- AlBNP [P-6m2, #187]: rVV10 (remark: doubtful: it relaxed to a cell whose proportions differ from the given one's by over 8%) modulus of rigidity (Hill average) 43.33 GPa, polycrystalline Young's modulus (Hill) 108.8 GPa, C11 405.6 GPa, C12 138.8 GPa, C13 0.34 GPa
- BaTiO3 [Pm-3m, #221], fixed BaTaO3 cell: GGA-PBE modulus of rigidity (Hill average) 90.72 GPa, polycrystalline Young's modulus (Hill) 218.9 GPa, C11 213.7 GPa, C12 79.66 GPa, C44 111.1 GPa; vs experiment: unstrained BaTiO3 (cubic, Pm-3m): Young's modulus 120 GPa (ceramic, above Tc), C11 214 GPa, C12 140 GPa, C44 119 GPa; unstrained BaTiO3 (tetragonal, P4mm): shear modulus 67 GPa (polycrystal, 293 K, isotropic average from single-crystal data)
- Na2TaNbO6 [P4/mmm, #123]: MACE-MPA-0 (machine-learned potential) modulus of rigidity (Hill average) 99.61 GPa, polycrystalline Young's modulus (Hill) 252.8 GPa, C11 392.0 GPa, C12 77.93 GPa, C13 77.12 GPa, C33 395.4 GPa
- Pb2CGe [P6_3mc, #186]: PET-OMat-S (machine-learned potential) modulus of rigidity (Hill average) 13.89 GPa, polycrystalline Young's modulus (Hill) 37.85 GPa, C11 59.40 GPa, C12 36.20 GPa, C13 38.88 GPa, C33 69.02 GPa
- ordered InSe0.75S0.25 [P3m1, #156]: PET-OMAD-S+D3(BJ) (machine-learned potential) modulus of rigidity (Hill average) 18.49 GPa, polycrystalline Young's modulus (Hill) 47.61 GPa, C11 72.28 GPa, C12 29.63 GPa, C13 20.40 GPa, C33 55.55 GPa
- Pb2CuH6 [I4/mmm, #139]: PET-OMAD-S (machine-learned potential) (remark: doubtful: it relaxed to a cell whose proportions differ from the given one's by over 8%) modulus of rigidity (Hill average) 27.61 GPa, polycrystalline Young's modulus (Hill) 72.50 GPa, C11 110.6 GPa, C12 23.54 GPa, C13 56.22 GPa, C33 89.46 GPa
- cubic PbHfO3: MACE-MPA-0 (machine-learned potential) modulus of rigidity (Hill average) 86.55 GPa, polycrystalline Young's modulus (Hill) 222.4 GPa, C11 318.5 GPa, C12 99.32 GPa, C44 73.87 GPa
- Lu2Sc3N5 [Immm]: PET-OMAD-S (machine-learned potential) modulus of rigidity (Hill average) 156.5 GPa, polycrystalline Young's modulus (Hill) 369.4 GPa
- GeSc2Te4 [R-3m]: rVV10 modulus of rigidity (Hill average) 19.36 GPa, polycrystalline Young's modulus (Hill) 48.80 GPa, C11 71.84 GPa, C12 19.92 GPa, C13 18.61 GPa
- wurtzite InP: GFN1-xTB (tight binding) modulus of rigidity (Hill average) 25.56 GPa, polycrystalline Young's modulus (Hill) 68.12 GPa, C11 103.5 GPa, C12 51.93 GPa, C13 43.20 GPa, C33 126.7 GPa; vs experiment: InP (F-43m): shear modulus 33 GPa, Young's modulus 86 GPa
- Fe2CoPt2Ru3 [Pmm2]: PET-OMat-S (machine-learned potential) modulus of rigidity (Hill average) 127.3 GPa, polycrystalline Young's modulus (Hill) 297.2 GPa
- PtNi7Si8 [Cm, #8]: MACE-MPA-0 (machine-learned potential) modulus of rigidity (Hill average) 70.74 GPa, polycrystalline Young's modulus (Hill) 185.7 GPa, Poisson's ratio (Voigt–Reuss–Hill average) 0.313, polycrystalline longitudinal sound velocity 6.142 km/s, isotropic aggregate VS 3.207 km/s, Debye temperature from elastic wave velocities 459.9 K
- LaSc3N4 [Cmmm, #65], fixed YSc3N4 cell: GGA-PBE (remark: doubtful) modulus of rigidity (Hill average) 128.8 GPa, polycrystalline Young's modulus (Hill) 325.1 GPa, Poisson's ratio (Voigt–Reuss–Hill average) 0.262, polycrystalline longitudinal sound velocity 8.477 km/s, isotropic aggregate VS 4.814 km/s, Debye temperature from elastic wave velocities 690.0 K
- ordered Mg0.4Zn0.6O [Imm2, #44]: rigid-ion Morse (force field) modulus of rigidity (Hill average) 34.61 GPa, polycrystalline Young's modulus (Hill) 95.86 GPa
- HgZnSSe [Pmm2]: Stillinger-Weber (force field) modulus of rigidity (Hill average) 26.93 GPa, polycrystalline Young's modulus (Hill) 71.55 GPa, Poisson's ratio (Voigt–Reuss–Hill average) 0.328, polycrystalline longitudinal sound velocity 4.015 km/s, isotropic aggregate VS 2.029 km/s, Debye temperature from elastic wave velocities 235.0 K
- CsPbClBr2 [P4/mmm, #123]: GGA-PBE modulus of rigidity (Hill average) 8.50 GPa, polycrystalline Young's modulus (Hill) 22.30 GPa, C11 44.05 GPa, C12 6.65 GPa, C13 7.35 GPa
- Co3PtSi4 [R3, #146]: GFN1-xTB (tight binding) modulus of rigidity (Hill average) 50.49 GPa, polycrystalline Young's modulus (Hill) 135.9 GPa, C11 223.3 GPa, C12 124.4 GPa, C13 110.8 GPa, C33 188.1 GPa
- zinc-blende Si0.5Ge0.5: DFT-LDA modulus of rigidity (Hill average) 62.49 GPa, polycrystalline Young's modulus (Hill) 150.9 GPa, relative total energy (P-3m1 phase taken as zero) -5.51 meV per atom
- Sb2SeTe2 [R3m, #160]: MACE-MPA-0+D3(BJ) (machine-learned potential) modulus of rigidity (Hill average) 18.14 GPa, polycrystalline Young's modulus (Hill) 46.94 GPa, C11 68.95 GPa, C12 24.43 GPa, C13 28.47 GPa, C33 45.73 GPa
- Ba2ZrNbO6 [P4/mmm, #123]: MACE-MPA-0 (machine-learned potential) modulus of rigidity (Hill average) 76.98 GPa, polycrystalline Young's modulus (Hill) 197.5 GPa, C11 284.8 GPa, C12 84.88 GPa, C13 86.01 GPa, C33 279.1 GPa
- ilmenite-type MgTiO3: rigid-ion Morse (force field) modulus of rigidity (Hill average) 78.89 GPa, polycrystalline Young's modulus (Hill) 204.1 GPa, C11 324.2 GPa, C12 127.8 GPa, C13 81.59 GPa, C33 267.6 GPa
- AgAuPdSn [Pm, #6]: PET-OMat-S (machine-learned potential) modulus of rigidity (Hill average) 19.30 GPa, polycrystalline Young's modulus (Hill) 54.29 GPa, Poisson's ratio (Voigt–Reuss–Hill average) 0.406, polycrystalline longitudinal sound velocity 3.197 km/s, isotropic aggregate VS 1.270 km/s, Debye temperature from elastic wave velocities 162.3 K
- CdZnSc4O8 [F-43m]: SevenNet-0 (machine-learned potential) modulus of rigidity (Hill average) 54.27 GPa, polycrystalline Young's modulus (Hill) 144.1 GPa, C11 193.6 GPa, C12 111.7 GPa, C44 65.55 GPa
- CoHfO3 [R-3]: GGA-PBE modulus of rigidity (Hill average) 46.50 GPa, polycrystalline Young's modulus (Hill) 127.0 GPa, C11 263.2 GPa, C12 162.0 GPa, C13 97.00 GPa, C33 210.9 GPa
- NaCl-type GaN, 10 GPa: GFN1-xTB (tight binding) modulus of rigidity (Hill average) 82.62 GPa, polycrystalline Young's modulus (Hill) 210.7 GPa, enthalpy with the P63/mmc phase taken as zero 82.66 meV per atom; vs experiment: GaN (P63mc) at ambient pressure: shear modulus 123 GPa (isotropic average of measured elastic constants), Young's modulus 308 GPa (single crystal)
- RuP2 [Pnnm, #58], fixed RuAs2 cell: r2SCAN+rVV10 modulus of rigidity (Hill average) 111.2 GPa, polycrystalline Young's modulus (Hill) 239.1 GPa, Poisson's ratio (Voigt–Reuss–Hill average) 0.075, polycrystalline longitudinal sound velocity 6.704 km/s, isotropic aggregate VS 4.544 km/s
- Hg8Se2Te3S3 [Pm, #6]: MACE-MPA-0 (machine-learned potential) modulus of rigidity (Hill average) 13.33 GPa, polycrystalline Young's modulus (Hill) 35.94 GPa, Poisson's ratio (Voigt–Reuss–Hill average) 0.348, polycrystalline longitudinal sound velocity 2.797 km/s, isotropic aggregate VS 1.350 km/s, Debye temperature from elastic wave velocities 142.6 K
- ordered Sn0.125Si0.875 [Pmm2, #25], fixed GeSi7 cell: r²SCAN modulus of rigidity (Hill average) 61.71 GPa, polycrystalline Young's modulus (Hill) 156.3 GPa, Poisson's ratio (Voigt–Reuss–Hill average) 0.266, polycrystalline longitudinal sound velocity 7.781 km/s, isotropic aggregate VS 4.391 km/s
- ordered Zr0.8Ti0.2N [C2/m, #12]: PET-OMat-S (machine-learned potential) modulus of rigidity (Hill average) 130.4 GPa, polycrystalline Young's modulus (Hill) 329.7 GPa
- Pb2TiMnO6 [P4/mmm]: PET-OMat-S (machine-learned potential) modulus of rigidity (Hill average) 83.59 GPa, polycrystalline Young's modulus (Hill) 212.1 GPa, C11 237.8 GPa, C12 107.5 GPa, C13 104.9 GPa, C33 266.3 GPa
- Mo3Ni [Pm-3m, #221]: EAM (force field) modulus of rigidity (Hill average) 29.96 GPa, polycrystalline Young's modulus (Hill) 82.11 GPa, C11 118.6 GPa, C12 99.12 GPa, C44 60.67 GPa, Poisson's ratio (Voigt–Reuss–Hill average) 0.370
- CdO [P4_2/mnm, #136]: PET-MAD-S 1.6 (machine-learned potential) modulus of rigidity (Hill average) 11.70 GPa, polycrystalline Young's modulus (Hill) 33.72 GPa, C11 94.76 GPa, C12 87.22 GPa, C13 105.0 GPa, C33 160.4 GPa